crystal, space group, system, theory, remark, result, experimental value
LiGeSb, P6_3mc, -, HSE06, -, mean atomic volume 23.9 A^3/atom, -
CsRbAu2O4, Amm2, at 2 gigapascals, mBJ, -, calculated Eg 2.80 eV, -
SrPdP, I4_1md, "uniaxially strained by -1.5% along [100], zero transverse strain", HSE06, without LO-TO splitting, maximum zone-center phonon frequency (no LO-TO splitting) 307 1/cm, -
MgNi2O3, C2/m, -, optB88-vdW, -, calculated Eg 1.17 eV, -
Rh4AgLi, Pmmm, +1.2% [010]/[001] shear strain, HSE06, -, lowest optical phonon frequency at Γ (imaginary shown as negative) 74.69 1/cm, -
Zr5CN4, P-6m2, -, HSE06, doubtful: it includes the strain energy of another functional's geometry, formation energy per atom -1.20 eV per atom, -
Ga3P2Sb, Cm, -, AM05, doubtful: it includes the strain energy of another functional's geometry, formation energy per atom -0.25 eV per atom, -
LiNbIrTl, F-43m, -, PBEsol, -, effective mass of electrons 0.36 mₑ, -
Pd5Sn, C2/m, (010) plane strained biaxially by +1.5%, r²SCAN, without LO-TO splitting, maximum zone-center phonon frequency (no LO-TO splitting) 200 1/cm, -
SrMgAl4, P6/mmm, -, r²SCAN, -, mean atomic volume 22.4 A^3/atom, -
TiCd2Sn, P4/mmm, -, HSE06, without LO-TO splitting, maximum zone-center phonon frequency (no LO-TO splitting) 205 1/cm, -
PdAu5, Cmmm, -, PBEsol+DMFT, -, maximum dynamically screened moment of a d shell in the paramagnetic state 0.015 μ_B; largest instantaneous d-shell magnetic moment 0.615 μ_B; mass enhancement m*/m 1.007, -
MnRuNiAl, F-43m, +2.25% uniaxial strain along [001], SevenNet-0 (machine-learned potential), -, "total energy per atom referenced to zero strain 1.287 meV atom⁻¹; uniaxial stress (+ tensile, − compressive) 1.500 GPa", -
Cs2AgAuTe2, P-6m2, -1% uniaxial strain along [0001], LDA, -, calculated Eg 0.00 eV, -
La2CdCu, P4/mmm, -, PBEsol, without LO-TO splitting, maximum zone-center phonon frequency (no LO-TO splitting) 112 1/cm, -
Ta2GaB, P63/mmc, -, PET-OMat-S (machine-learned potential), -, formation energy per atom -0.46 eV per atom, -
CoSi, C2/m, -, r²SCAN, -, mean atomic volume 10.6 A^3/atom, -
ZrPdGa, P-6m2, with the lattice vectors of NbPdGa, HSE06, doubtful, density of electronic states g(E) within roughly 0.2 eV on either side of the Fermi level 0.425 states/eV per atom, -
AgInTe2O8, C2/m, (001) plane strained biaxially by +1.5%, r²SCAN, -, total energy per atom referenced to zero strain 1.524 meV atom⁻¹; mean in-plane stress σ∥ (positive = tensile) 1.028 GPa, -
MnP-type PtGe, -, (001) plane strained biaxially by -1.5%, PET-OMat-S (machine-learned potential), -, mean atomic volume 16.6 A^3/atom, unstrained PtGe (Pnma): volume = 16.14 Å³/atom (diffraction)
BeCu2GeS4, I-42m, -, PBEsol, -, elastic constant C33 131.5 GPa; elastic constant C44 56.15 GPa; ν (Hill average) 0.302; aggregate compressional wave velocity VP 5.917 km s⁻¹; transverse acoustic velocity vT in polycrystalline form 3.150 km s⁻¹; θD from elastic constants 408.7 K, -
SrHfO3, Cmcm, -, GW (G₀W₀@HSE06), -, calculated smallest direct gap 5.305 eV, "SrHfO3 (Pnma): band gap = 6.1 eV (film, spectroscopic ellipsometry)"
Ni2GaAl, P4/mmm, -, RPA@r²SCAN, -, formation energy per atom -0.50 eV per atom, -
BaSrCu2Cr2As4, C222, -, SevenNet-l3i5 (machine-learned potential), -, mean atomic volume 21.3 A^3/atom, -